Q: What does PW91 give for Mn6ZnSnC2 (P4/mmm, tetragonal)?
A: The net magnetic moment μ is 0.80 μB per atom.
Experimentally, MnSn0.166667Zn0.166667C0.333333 (alloy, Pm-3m) has a saturation moment per atom of 0.192 μB (1.8 K, isothermal magnetization M(H)).